{"compound": "1T-ZrS2", "space_group": "P-3m1", "method": "rev-vdW-DF2", "enthalpy of formation [eV/atom]": -1.64, "experiment": "formation enthalpy -1.98 eV/atom (powder, assessed value from the OECD NEA thermochemical review)"}
{"compound": "anatase TiO2", "space_group": "I41/amd", "method": "rev-vdW-DF2", "theoretical smallest direct band-gap energy Eg,dir [eV]": 2.42, "experiment": "smallest direct gap 3.5 eV (anatase)"}
{"compound": "perovskite KCuF3", "space_group": "I4/mcm", "method": "vdW-DF2", "remark": "in its own antiferromagnetic order", "magnetic moment [Bohr magnetons per atom]": 0.00}
{"compound": "H3PO4", "space_group": "P21/c", "method": "MS2", "average volume per atom [Å^3/atom]": 10.6, "experiment": "volume 9.80 Å³/atom (293 K, diffraction)"}
{"compound": "bertrandite (Be4Si2O7(OH)2)", "method": "DFT (r2SCAN)", "isotropic shear modulus [GPa]": 78.3, "Young's modulus of a randomly oriented polycrystal [GPa]": 174, "Poisson's ratio (polycrystalline average)": 0.109, "elastic stiffness c11 [GPa]": 224, "elastic stiffness c12 [GPa]": 6.8, "elastic stiffness c13 [GPa]": 24.4}
{"compound": "eta-AuSn4", "space_group": "Ccce", "method": "BEEF-vdW", "a [angstrom]": 6.690, "unit-cell edge length b [angstrom]": 12.119, "lattice constant c [angstrom]": 6.731, "experiment": "a = 6.547, b = 11.757, c = 6.496 Å (X-ray diffraction, on the paper's own axes)"}
{"compound": "KH", "space_group": "Fm-3m", "method": "BEEF-vdW, with its ensemble's spread", "enthalpy of formation [eV/atom]": -0.26, "experiment": "formation enthalpy -58 kJ/mol (298 K, calorimetry)"}
{"compound": "CsTbCdSe3", "space_group": "Cmcm", "method": "r2SCAN+D4", "a [angstrom]": 4.267, "unit-cell edge length b [angstrom]": 15.977, "lattice constant c [angstrom]": 11.131, "experiment": "a = 4.261, b = 15.832, c = 11.11 Å (153 K, diffraction, on the paper's own axes)"}